DFT results

tetragonal gallium telluride (Ga2Te5) (No. 87), +1.2% biaxial strain in the (001) plane; DD-PBE0; calculated smallest direct gap: 1.535 eV; vs experimental value: Ga2Te5 (I4/m): smallest direct gap 1.36 eV (film, optical absorption corrected for scattering)